Simulation summary

r2SCAN gives Eu<sub>2</sub>Te<sub>4</sub>O<sub>11</sub> (C2/c) a gap slope with pressure of 8.1 meV/GPa, a theoretical gap slope with log volume of -0.40 eV, a theoretical least direct gap slope with log volume of -0.36 eV, a log moment slope with log volume of 0.11 and a hydrostatic bulk modulus of 48.8 GPa.

r2SCAN shifted to the HSE06 gap gives NaGd<sub>2</sub>OsO<sub>6</sub> (P2<sub>1</sub>/c) a refractive index at 589 nm (nearly perpendicular to the ab plane) of 2.21, a refractive index at 589 nm (at 8° from a) of 2.24 and a refractive index at 589 nm (along b) of 2.26.

r2SCAN+U predicts that CoReO4 (Cmmm, No. 65) has an electron density of states mass of 2.1 m_e, an effective density of conduction states at 300 K of 7.6e+19 per cm³, a distance to the next conduction band of its spin of 0.00 eV, a hole mass of 1.3 m_e, a hole density of states mass of 4.4 m_e and an effective density of valence states at 300 K of 2.3e+20 per cm³.

r2SCAN gives SrRh4Si3 (P4/mmm) an absorption of a small sphere in water (400 to 700 nm) of 18 μm²/μm³ and an absorption of a small sphere in water (700 to 1350 nm) of 6.7 μm²/μm³.

r2SCAN gives Nb6Mo5Rh (Immm) a plasma frequency of 5.41 eV, a rms Fermi velocity of 5.74 ×10⁵ m/s, a resistivity times mean free path of 10.4 ×10⁻¹⁶ Ω m², a lowest plasma frequency of 5.03 eV, a highest plasma frequency of 5.82 eV and a resistivity times mean free path along best axis of 9.46 ×10⁻¹⁶ Ω m².

r2SCAN gives Mg<sub>2</sub>Ag<sub>5</sub>Al<sub>3</sub> (C2/m) a states at the Fermi level per eV per atom of its element (Ag 4d) of 0.039 and a states at the Fermi level per eV per atom of its element (Al 3p) of 0.36.

r2SCAN gives Sr<sub>2</sub>PtAg (Amm2) a field gradient Vzz (Ag) of 7.75 ×10²¹ V/m² and a field gradient's asymmetry (Ag) of 0.78.

r2SCAN gives ordered Zr<sub>0.2</sub>Ti<sub>0.8</sub>Mn (P4/mmm) a mean Bader basin volume (Zr) of 17.2 Å³, a mean Bader basin volume (Ti) of 11.0 Å³ and a mean Bader basin volume (Mn) of 18.1 Å³.

Measurements on Dy3FeGaS7 (P63) find a volume of 20.30 Å³/atom (293 K, diffraction). r2SCAN predicts that Dy<sub>3</sub>FeGaS<sub>7</sub> (P6<sub>3</sub>) has a volume of 20.5 Å³ per atom.

r2SCAN+rVV10 predicts that Rb<sub>3</sub>Cd<sub>2</sub>Br<sub>7</sub> (I4/mmm) has a mean electron mass of 0.40 electron masses.

r2SCAN predicts that GdRhIn (P-62m) has a unscreened plasma energy of free electrons of 2.69 eV, a least unscreened plasma energy over polarisations of 2.11 eV, a lowest plasmon of 13.59 eV, a sunlight absorbed by an opaque piece of 41 %, a daylight through a 10 nm film of 26 % and a width of hyperbolic range of 0.00 eV.

r2SCAN+rVV10 shifted to the HSE06 gap gives C2H6O6S2Zn (Cc) a refractive index at long wavelengths of 1.69, an electronic permittivity of 2.86, a refractive index at 589 nm of 1.71, a birefringence at long wavelengths of 0.039, a birefringence at 589 nm of 0.042 and a Abbe number of 50.

r2SCAN gives LiScGa<sub>2</sub>Cl<sub>6</sub> (P2<sub>1</sub>/c) a nearest neighbours (Sc–Cl) of 2.49 Å, a nearest neighbours (Li–Cl) of 2.57 Å and a nearest neighbours (Ga–Cl) of 2.97 Å.

r2SCAN predicts that SrLa3Co8P8 (P4/mmm) has a nearest neighbours (Co–P) of 2.20 Å, a nearest neighbours (La–P) of 3.14 Å and a nearest neighbours (Sr–P) of 3.20 Å.

r2SCAN gives NaSn2(PO4)3 (R-3) a bulk modulus of 62 GPa.

r2SCAN predicts that Sr<sub>2</sub>Pt<sub>4</sub>GaGe<sub>3</sub> (P-4m2) has a field gradient Vzz (Sr) of 1.35 ×10²¹ V/m², a field gradient's asymmetry (Sr) of 0.22, a quadrupole coupling size (Sr) of 9.94 MHz, a highest NQR line (Sr) of 1.65 MHz, a field gradient Vzz (Ga) of -2.58 ×10²¹ V/m² and a field gradient's asymmetry (Ga) of 0.00.